Simulation summary

1. tetragonal Ru2Si2Zr (I4/mmm), in the ZrNi2Si2 lattice: LDA DOS near EF (about ±0.2 eV) 0.649 states/eV per atom
2. rhombohedral Al3As3In2P2 (R3m), +0.5% biaxial strain parallel to (0001): GFN1-xTB (tight binding) average volume per atom 23 Å^3/atom
3. tetragonal CsNa2O4Sb (I-42m): r2SCAN+D3(BJ) (remark: doubtful) orientationally averaged effective hole mass (harmonic average) 1.763 m_e
4. rhombohedral CS14 (R-3m), under 1.5 GPa: BEEF-vdW lowest optical phonon frequency at Γ (imaginary shown as negative) 32.80 cm⁻¹
5. rhombohedral Ba2BiO6Sb, -2% biaxial strain parallel to (0001): GLLB-SC calculated bandgap energy 3.4 eV
6. TiPdNiAu (I-4m2): r2SCAN resistivity ρ at 300 K 11 μΩ cm
7. rhombohedral AlGeTe2 (R-3m): vdW-DF (remark: without LO-TO splitting) ω_max(Γ) 217 cm⁻¹
8. monoclinic S4Se2Sn2Zr (Cm): r2SCAN+D3(BJ) enthalpy of formation -0.9 eV per atom
9. SnC3Si6 (Cm): PET-OMAD-S (machine-learned potential) average volume per atom 15 Å^3/atom
10. Ta3HfV2C6 (P4mm): PBEsol average volume per atom 11 Å^3/atom
11. monoclinic C2CsO2 (C2/m): r2SCAN calculated smallest valence-to-conduction band gap at the same k-point 3.122 eV
12. orthorhombic GePdTe (Pmn21): PBEsol (remark: without LO-TO splitting) ω_max(Γ) 224 cm⁻¹
13. triclinic NO2 (nitrogen dioxide) (P-1): HSE06+D3 calculated smallest valence-to-conduction band gap at the same k-point 4.327 eV
14. RuCu3 (Cmmm): PBEsol average volume per atom 12 Å^3/atom
15. monoclinic Pb3Sn2Te6Zn (C2/m): r2SCAN (remark: doubtful) orientationally averaged effective hole mass (harmonic average) 0.108 m_e
16. rhombohedral LaSe2Tl (R-3m): r2SCAN a-axis lattice constant 4.417 Å, length of lattice vector c 23.00 Å, mass density 6.423 g cm⁻³, average distance from each atom to its closest neighbor 3.113 Å, average distance between La and its 6 nearest neighbours 3.027 Å
17. orthorhombic AlAs5Ga2In2 (Imm2), in the In2Ga2AlP5 lattice: LDA calculated bandgap energy 0.5 eV
18. PdAg (P-6m2): LDA average volume per atom 15 Å^3/atom
19. alpha-ThSi2-type lanthanum disilicide: rev-vdW-DF2 DOS near EF (about ±0.2 eV) 0.450 states/eV per atom
20. tetragonal AsCaNaO4 (I-4): r2SCAN lowest optical phonon frequency at Γ (imaginary shown as negative) 107.8 cm⁻¹, average high-frequency dielectric constant 2.403, polarization-averaged long-wavelength refractive index 1.550, refractive index difference ne − no 0.061
21. hexagonal AlB2 (aluminum diboride) (P6/mmm), [0001] axis strained uniaxially by +0.5%: OFR2 average volume per atom 9 Å^3/atom
22. rhombohedral AuCa2Pd3 (R-3m): r2SCAN+SOC average volume per atom 19 Å^3/atom
23. cubic calcium metasilicate perovskite (Pm-3m), +1.5% biaxial strain parallel to (110): rigid-ion Morse (force field) strain energy Es 6.669 meV atom⁻¹, mean in-plane normal stress in the tension-positive convention 7.203 GPa
24. NbWSe2Te2 (P3m1): rVV10 DOS near EF (about ±0.2 eV) 0.584 states/eV per atom, polycrystalline shear modulus in the Voigt-Reuss-Hill approximation 21.22 GPa, Hill-averaged Young's modulus 54.62 GPa, c11 122.9 GPa, c12 33.76 GPa, c13 13.84 GPa
25. tetragonal AsIn4Sb3 (P-4m2): SCAN0 calculated bandgap energy 0.8 eV
26. tetragonal CsHgLiTe2 (I-4m2): rSCAN calculated smallest valence-to-conduction band gap at the same k-point 1.161 eV
27. Tl2BaPtO4 (I-4m2): PBEsol calculated bandgap energy 0.0 eV
28. Au3TaSe4 (P-43m): MVS average electron effective mass 0.35 m_e
29. monoclinic SiO2 (silica) (C2), [100] axis strained uniaxially by -0.75%: r2SCAN first-shell O bond distance (max.) 1.635 Å, average transverse strain 0.255 %
30. scheelite-type barium molybdate (I41/a): HSE06 calculated smallest valence-to-conduction band gap at the same k-point 5.597 eV [experiment: optical gap 4.43 eV (at an unstated temperature, by optical absorption, on a single crystal)]
31. orthorhombic B4Co2Ta (Immm): PBEsol bulk modulus B 317 GPa
32. tetragonal CuScY (P4/nmm): HSE06 average volume per atom 23 Å^3/atom